With r²SCAN+D4, we obtain for IBrCl2 [P-1] a mean electron mass of 0.61 electron masses. With PET-OMat-S (machine-learned potential), we obtain for C [Fd3̄m, #227] a shear modulus (Hill average) of 493.2 GPa, a Young's modulus (Hill average) of 1066 GPa, an elastic constant C11 of 1000 GPa, an elastic constant C12 of 136.3 GPa, an elastic constant C44 of 538.9 GPa and a Poisson's ratio (Hill average) of 0.081. Measurements on C (Fd-3m) find a shear modulus of 535.1 GPa (single crystal, 0 K), a Young's modulus of 1100 GPa (diamond, approximate value), a C11 of 1076 GPa (diamond, 300 K), a C12 of 125 GPa (diamond, single crystal, 298 K, adiabatic), a C44 of 576 GPa (diamond, 300 K) and a Poisson's ratio of 0.07 (diamond, 298 K). Calculations on Pb2ZnWO6 [I4/m] (at 6 GPa) with r²SCAN yield a volume of 12.4 Å³ per atom. With PBEsol, we obtain for Zr₂Ti₄FeAs₂ [Amm2, #38] an energy of formation of -0.63 eV per atom. With MGGAC, we obtain for Cs2MgIBr3 [Immm] (at 1.5 GPa) a median energy of the optical transitions of 9.906 eV. With r²SCAN, we obtain for SnZn₂SeS₂ [C2/m, #12] a density of 4.811 g/cm³, a mean distance to the nearest neighbour of 2.466 Å, a lattice constant a of 13.13 Å, a lattice constant b of 7.109 Å, a lattice constant c of 5.807 Å and a β of the conventional cell of 91.04 °. Calculations on InAl₃S₄ [P6₃mc, #186] (+2% biaxial strain parallel to (0001)) with r²SCAN+D3(BJ) yield a calculated smallest direct gap of 2.300 eV. With r²SCAN, we obtain for CuPt-ordered Ga2PAs [R3m] (at 1 GPa) a mean electron mass of 0.15 electron masses. With evGW0@r²SCAN, we obtain for MoSbF₆ [R3̄, #148] a calculated band gap of 4.80 eV. With LDA, we obtain for WMn₂Zn [P4/mmm, #123] a volume of 12.2 Å³ per atom. Calculations on NaBa2O6At [Fm-3m] with PBEsol yield a bulk modulus of 80 GPa. With MACE-MPA-0 (machine-learned potential), we obtain for Ti₂NbVO₈ [P2/m, #10] (+1.5% biaxial strain parallel to (001)) a volume of 11.4 Å³ per atom. Calculations on Mn₂IrRu₂PtAl₂ [P4̄m2, #115] with PBEsol+SOC yield a net moment of 0.88 μB per atom. Calculations on KLaZrSnO₆ [I4̄, #82] with HSE06@PBE yield a calculated band gap of 5.97 eV. With PBEsol, we obtain for RuPtNiAl [F4̄3m, #216] a mean Fermi velocity of 1.635 10⁵ m/s. Calculations on PtCo5Al6 [Cmmm] with PBEsol yield a density of states within about 0.4 eV of the Fermi level of 0.503 states/eV per atom, a spin polarisation near the Fermi level of 21.01 % and a largest spin moment on one atom of 0.329 μB. Calculations on HfSi₃C₄ [P4̄3m, #215] (ordered Imm2 structure with 50% unlike-atom pairs) with PET-OMat-S (machine-learned potential) yield an energy of formation of -0.04 eV per atom. With PBEsol, we obtain for Mn2Ir2Co2GaSi [P-4m2] a transverse speed of sound in a polycrystal of 2.706 km/s and an elastic Debye temperature of 391.6 K. With SevenNet-l3i5 (machine-learned potential), we obtain for CsAcS₂ [P6₃/mmc, #194] a shear modulus (Hill average) of 16.54 GPa, a Young's modulus (Hill average) of 41.82 GPa, an elastic constant C11 of 53.71 GPa, an elastic constant C12 of 17.73 GPa, an elastic constant C13 of 17.40 GPa and an elastic constant C33 of 53.75 GPa. With PBEsol, we obtain for Ag₂ZnBr₄ [Aem2, #39] a calculated smallest direct gap of 1.248 eV. Calculations on Sr2NI [R-3m] with mBJ yield a calculated band gap of 2.73 eV. Calculations on FeSi [Pm-3m] with N12 (remark: doubtful) yield a mean Fermi velocity of 1.835 10⁵ m/s. With vdW-DF-cx, we obtain for PbSrPBr [R3m, #160] a hole mass (harmonic mean over directions) of 0.734 m_e. Calculations on CsCuBr₃ [I4/mmm, #139] (+2.4% uniaxial strain parallel to [001]) with r²SCAN yield an energy relative to the unstrained cell of 1.196 meV/atom and a uniaxial stress, positive in tension of 0.542 GPa.